Calculated properties

cubic MgIn intermetallic (No. 221) by MACE-MPA-0 (machine-learned potential) => volume 24.0 Å^3/atom; vs measured: MgIn (P4/mmm): volume 23.03 Å³/atom (diffraction)